Calculated properties

At the r2SCAN meta-GGA level, tetragonal V4Mn5Co (#83) shows a volume of 12.9 Å^3/atom. According to r2SCAN meta-GGA, RbAlO2 (I-42d) has a volume of 15.5 Å^3/atom. Experiment gives RbAlO2 (Fd-3m) a volume of 15.47 Å³/atom (diffraction). According to r2SCAN meta-GGA, orthorhombic CsCuAl2Se4 (#46) has a volume of 31.7 Å^3/atom. According to r2SCAN+rVV10, tetragonal ordered ZnTe0.5Se0.5 (#122) has a volume of 25.1 Å^3/atom. According to r2SCAN+rVV10, rhombohedral ZnInSbTe (#160) has a volume of 31.6 Å^3/atom. According to r2SCAN meta-GGA, Zr3ZnO (Cmcm) has a volume of 16.9 Å^3/atom. According to r2SCAN+rVV10, rhombohedral dialuminum trisulfide (Al2S3) (#167) has a volume of 17.1 Å^3/atom. According to r2SCAN meta-GGA, orthorhombic TlIn3As2P2 (#35) has a volume of 27.6 Å^3/atom. According to r2SCAN+U, tetragonal Mg24Zn4V3MoO32 (#123) has a volume of 9.6 Å^3/atom. According to r2SCAN meta-GGA, Zr2Be4H3 (P6/mmm) has a volume of 9.2 Å^3/atom. At the r2SCAN meta-GGA level, tetragonal distrontium stannate (Sr2SnO4) (#138) shows a volume of 14.9 Å^3/atom. According to r2SCAN meta-GGA, trigonal nickel diiodate (Ni(IO3)2) (#143) has a volume of 14.2 Å^3/atom. At the r2SCAN meta-GGA level, C14 ScFe2 (#194) shows a volume of 14.6 Å^3/atom. As measured, ScFe2 (Fd-3m) has a volume of 14.53 Å³/atom (diffraction). According to revTPSS, Zr3Ni (Cmcm) has a volume of 19.4 Å^3/atom. At the r2SCAN meta-GGA level, Li2Ta3N4 (P63/mmc) shows a volume of 9.8 Å^3/atom. According to r2SCAN meta-GGA, cubic Th2Pd6Be (#225) has a volume of 17.7 Å^3/atom. According to HSE06 hybrid DFT, orthorhombic MnHf2O5 (#63) has a volume of 13.8 Å^3/atom. At the r2SCAN meta-GGA level, tetragonal FeCo3Al2 (#123) shows a volume of 11.4 Å^3/atom. According to r2SCAN meta-GGA, orthorhombic K2TaVN4 (#61) has a volume of 17.0 Å^3/atom. According to r2SCAN+U, monoclinic VMoO2 (#7) has a volume of 12.6 Å^3/atom. At the r2SCAN+rVV10 level, Pb2NbSe2 (R3m) shows a volume of 25.4 Å^3/atom. At the r2SCAN+rVV10 level, monoclinic K19BaO(CN2)8F3 (#8) shows a volume of 17.9 Å^3/atom. According to r2SCAN meta-GGA, rhombohedral CsNaSn2O3 (#155) has a volume of 23.4 Å^3/atom. According to HSE06 hybrid DFT, orthorhombic LiBiO2 (#72) has a volume of 14.6 Å^3/atom. As measured, it has a volume of 14.51 Å³/atom (diffraction). According to r2SCAN+rVV10, trigonal Si3PH (#156) has a volume of 18.8 Å^3/atom. At the r2SCAN meta-GGA level, orthorhombic KGd(CO3)2 (#26) shows a volume of 12.6 Å^3/atom. According to r2SCAN meta-GGA, CaHf15O31 (P1) has a volume of 12.0 Å^3/atom. At the r2SCAN+rVV10 level, monoclinic RbGa3F8 (#10) shows a volume of 19.2 Å^3/atom. At the r2SCAN meta-GGA level, tetragonal CsRh28Te4 (#123) shows a volume of 18.2 Å^3/atom. According to r2SCAN+rVV10, W2SeS3 (Cmce) has a volume of 18.8 Å^3/atom. According to r2SCAN+rVV10, Zn11Se10Cl2 (P-4m2) has a volume of 22.6 Å^3/atom. At the r2SCAN+rVV10 level, monoclinic NaNbTe2 (#11) shows a volume of 25.1 Å^3/atom.